Computed values

r2SCAN predicts that BaHo2O4 (space group Pnma) has a high-frequency dielectric constant of 4.03, a frequency of the lowest-lying optic mode at the zone centre of 51 cm-1 and a highest zone-centre vibrational frequency including the LO shift of 580 cm-1. HSE06, on the structure from r2SCAN gives neodymium orthoferrite (NdFeO3) a high-frequency dielectric constant of 5.14. Experimentally, it has an electronic permittivity of 5.36 (orthorhombic perovskite, single crystal, along a, 300 K, IR reflectivity above phonon frequencies). HSE06, on the structure from r2SCAN+U predicts that MgNi3O4 (space group Pm-3m) has a high-frequency dielectric constant of 4.61. HSE06, on the structure from r2SCAN gives Ac3CoO6 (space group Cmc21) a high-frequency dielectric constant of 3.96. HSE06 predicts that ordered MgGe0.5Si0.5N2 (space group Pmn21) has a high-frequency dielectric constant of 4.26, a frequency of the lowest-lying optic mode at the zone centre of 169 cm-1 and a highest zone-centre vibrational frequency including the LO shift of 973 cm-1. r2SCAN predicts that CaY2O4 (space group Pnma) has a high-frequency dielectric constant of 3.92, a frequency of the lowest-lying optic mode at the zone centre of 63 cm-1 and a highest zone-centre vibrational frequency including the LO shift of 660 cm-1. r2SCAN predicts that Ga2Si3O9 (space group P63/mcm) has a high-frequency dielectric constant of 3.22, a frequency of the lowest-lying optic mode at the zone centre of 60 cm-1 and a highest zone-centre vibrational frequency including the LO shift of 1209 cm-1. HSE06, on the structure from r2SCAN predicts that MnZr15O32 (space group P1) has a high-frequency dielectric constant of 4.97. HSE06, on the structure from r2SCAN predicts that Bi3FeO6 (space group Cmc21) has a high-frequency dielectric constant of 5.65. HSE06 gives Hf3SiO8 (space group I-42m) a high-frequency dielectric constant of 4.13, a frequency of the lowest-lying optic mode at the zone centre of 84 cm-1 and a highest zone-centre vibrational frequency including the LO shift of 935 cm-1. r2SCAN predicts that MgF2 (space group Pbcn) has a high-frequency dielectric constant of 1.97, a frequency of the lowest-lying optic mode at the zone centre of 149 cm-1 and a highest zone-centre vibrational frequency including the LO shift of 625 cm-1. Measurements on MgF2 (rutile, P42/mnm) find an electronic permittivity of 1.9. r2SCAN gives ordered Hf0.25Zr0.75O2 (space group P-1) a high-frequency dielectric constant of 4.78, a frequency of the lowest-lying optic mode at the zone centre of 96 cm-1 and a highest zone-centre vibrational frequency including the LO shift of 806 cm-1. HSE06, on the structure from r2SCAN predicts that marokite (CaMn2O4) has a high-frequency dielectric constant of 4.78. r2SCAN gives double perovskite LiBa2ReO6 a high-frequency dielectric constant of 4.31, a frequency of the lowest-lying optic mode at the zone centre of 114 cm-1 and a highest zone-centre vibrational frequency including the LO shift of 810 cm-1. r2SCAN gives Ca2V2O7 (space group P-1) a high-frequency dielectric constant of 3.78, a frequency of the lowest-lying optic mode at the zone centre of 63 cm-1 and a highest zone-centre vibrational frequency including the LO shift of 992 cm-1. r2SCAN predicts that Sr2Al2O5 (space group Ima2) has a high-frequency dielectric constant of 3.29, a frequency of the lowest-lying optic mode at the zone centre of 116 cm-1 and a highest zone-centre vibrational frequency including the LO shift of 899 cm-1.